PET-OMat-S (machine-learned potential) run on rock-salt MgO finished: polycrystalline P-wave velocity = 9.431 km s⁻¹, aggregate shear-wave velocity V_S = 5.804 km s⁻¹, Debye temperature from elastic wave velocities = 895.9 K [experiment: longitudinal speed of sound 9.696 km/s (rock salt, 293 K, Hill average of single-crystal constants, resonance), transverse speed of sound 5.997 km/s (periclase, polycrystal, 298 K, ultrasonic interferometry), Debye temperature 950 K (from elastic constants, approximate value)]
MACE-MPA-0 (machine-learned potential) run on Se [Pm-3m] finished: polycrystalline P-wave velocity = 3.948 km s⁻¹, aggregate shear-wave velocity V_S = 1.603 km s⁻¹, Debye temperature from elastic wave velocities = 188.7 K [experiment: Se (amorphous): longitudinal speed of sound 1.84 km/s (ultrasonic), transverse speed of sound 0.96 km/s (290 K); Se (γ): Debye temperature 152 K (calorimetric)]
PET-OMat-S (machine-learned potential) run on Mo₃Ni [Pm-3m] finished: polycrystalline P-wave velocity = 5.309 km s⁻¹, aggregate shear-wave velocity V_S = 2.156 km s⁻¹, Debye temperature from elastic wave velocities = 298.3 K
EAM (force field) run on TiNi2Al [Fm-3m] finished: polycrystalline P-wave velocity = 4.868 km s⁻¹, aggregate shear-wave velocity V_S = 1.992 km s⁻¹, Debye temperature from elastic wave velocities = 279.0 K [experiment: Debye temperature 411 K (Heusler)]
LDA run on galena (PbS) [Fm-3m] finished: polycrystalline P-wave velocity = 3.806 km s⁻¹, aggregate shear-wave velocity V_S = 2.119 km s⁻¹, Debye temperature from elastic wave velocities = 240.0 K [experiment: longitudinal speed of sound 3460 m/s, or 3.46 km/s (NaCl type), transverse speed of sound 2.05 km/s (from the shear modulus and density), Debye temperature 225 K (NaCl type, calorimetric)]
LDA run on L12 ScGa3 [Pm-3m] finished: polycrystalline P-wave velocity = 4.863 km s⁻¹, aggregate shear-wave velocity V_S = 2.715 km s⁻¹, Debye temperature from elastic wave velocities = 356.3 K
r2SCAN run on 6H-GeC [P63mc], started as P63mc (form 1) finished: polycrystalline P-wave velocity = 8.305 km s⁻¹, aggregate shear-wave velocity V_S = 5.253 km s⁻¹, Debye temperature from elastic wave velocities = 753.5 K
PBEsol run on Ga₂AlAs₃ [I-4m2] finished: polycrystalline P-wave velocity = 5.145 km s⁻¹, aggregate shear-wave velocity V_S = 2.964 km s⁻¹, Debye temperature from elastic wave velocities = 346.0 K
PBE run on KInSn [F-43m] finished: polycrystalline P-wave velocity = 2.845 km s⁻¹, aggregate shear-wave velocity V_S = 1.583 km s⁻¹, Debye temperature from elastic wave velocities = 159.8 K
PBE+D3(BJ) run on InGaAlP3 [Imm2] finished: polycrystalline P-wave velocity = 5.921 km s⁻¹, aggregate shear-wave velocity V_S = 3.318 km s⁻¹, Debye temperature from elastic wave velocities = 392.4 K
PBEsol run on CdCoO2 [P-4m2] (remark: not the ground state) finished: polycrystalline P-wave velocity = 4.844 km s⁻¹, aggregate shear-wave velocity V_S = 1.622 km s⁻¹, Debye temperature from elastic wave velocities = 231.1 K
PET-OMat-S (machine-learned potential) run on CrAu₇ [Fm-3m] finished: polycrystalline P-wave velocity = 2.566 km s⁻¹, aggregate shear-wave velocity V_S = 1.076 km s⁻¹, Debye temperature from elastic wave velocities = 139.3 K
MACE-MPA-0 (machine-learned potential) run on Cr₆SiAs [Pm-3] finished: polycrystalline P-wave velocity = 7.195 km s⁻¹, aggregate shear-wave velocity V_S = 4.053 km s⁻¹, Debye temperature from elastic wave velocities = 594.5 K
RPBE run on antiperovskite Sc3InC [Pm-3m] finished: polycrystalline P-wave velocity = 6.647 km s⁻¹, aggregate shear-wave velocity V_S = 4.207 km s⁻¹, Debye temperature from elastic wave velocities = 512.3 K
PBEsol run on CsBiO₃ [Pm-3m], in the unit cell of RbBiO₃ finished: polycrystalline P-wave velocity = 5.104 km s⁻¹, aggregate shear-wave velocity V_S = 3.015 km s⁻¹, Debye temperature from elastic wave velocities = 399.4 K
MACE-MPA-0 (machine-learned potential) run on rock-salt VC [Fm-3m] finished: polycrystalline P-wave velocity = 10.28 km s⁻¹, aggregate shear-wave velocity V_S = 5.822 km s⁻¹, Debye temperature from elastic wave velocities = 927.1 K
PBEsol run on InAl₂AsP₂ [Cm] finished: polycrystalline P-wave velocity = 5.843 km s⁻¹, aggregate shear-wave velocity V_S = 3.230 km s⁻¹, Debye temperature from elastic wave velocities = 378.2 K
LDA run on rock-salt SnSe [Fm-3m] finished: polycrystalline P-wave velocity = 4.076 km s⁻¹, aggregate shear-wave velocity V_S = 2.315 km s⁻¹, Debye temperature from elastic wave velocities = 257.4 K [experiment: SnSe (Pnma): longitudinal speed of sound 2730 m/s, or 2.73 km/s (ultrasonic pulse echo), transverse speed of sound 1250 m/s, or 1.25 km/s (ultrasonic pulse echo), Debye temperature 189 K (polycrystal, calorimetric, T^3 term of the low-temperature heat capacity)]
PET-OMat-S (machine-learned potential) run on K₂CrAgBr₆ [Fm-3m] finished: polycrystalline P-wave velocity = 3.070 km s⁻¹, aggregate shear-wave velocity V_S = 1.508 km s⁻¹, Debye temperature from elastic wave velocities = 161.1 K
PET-MAD-S 1.6 (machine-learned potential) run on bcc W finished: polycrystalline P-wave velocity = 4.578 km s⁻¹, aggregate shear-wave velocity V_S = 2.562 km s⁻¹, Debye temperature from elastic wave velocities = 337.4 K [experiment: longitudinal speed of sound 5.2 km/s (typical value), transverse speed of sound 2840 m/s, or 2.84 km/s (bcc), Debye temperature 312 K (298 K)]
PBE run on cubic perovskite SrTaO₃ finished: polycrystalline P-wave velocity = 6.104 km s⁻¹, aggregate shear-wave velocity V_S = 3.216 km s⁻¹, Debye temperature from elastic wave velocities = 450.2 K
SevenNet-0 (machine-learned potential) run on FePtMn₂ [F-43m] finished: polycrystalline P-wave velocity = 4.028 km s⁻¹, aggregate shear-wave velocity V_S = 1.540 km s⁻¹, Debye temperature from elastic wave velocities = 217.9 K
MACE-MPA-0 (machine-learned potential) run on ZnCdAl4O8 [F-43m] finished: polycrystalline P-wave velocity = 7.589 km s⁻¹, aggregate shear-wave velocity V_S = 3.970 km s⁻¹, Debye temperature from elastic wave velocities = 608.2 K
PBE run on rock-salt InAs finished: polycrystalline P-wave velocity = 3.791 km s⁻¹, aggregate shear-wave velocity V_S = 1.946 km s⁻¹, Debye temperature from elastic wave velocities = 225.7 K [experiment: InAs (F-43m): longitudinal speed of sound 4.35 km/s, transverse speed of sound 2.35 km/s; InAs (sphalerite, F-43m): Debye temperature 249 K]